DFT results

At the r2SCAN meta-GGA level, AgPbSeF (P4/nmm) shows a V/N of 20.3 Å^3/atom. According to MACE-MPA-0 (machine-learned potential), Ag3PO4 (R3c) has a V/N of 14.5 Å^3/atom. Experiment gives Ag3PO4 (P-43n) a volume of 13.68 Å³/atom (diffraction). According to rVV10, Bi2In2Te5S (Pm) has a V/N of 32.7 Å^3/atom. According to r2SCAN meta-GGA, Zr2FeZn (Cmmm) has a V/N of 17.6 Å^3/atom.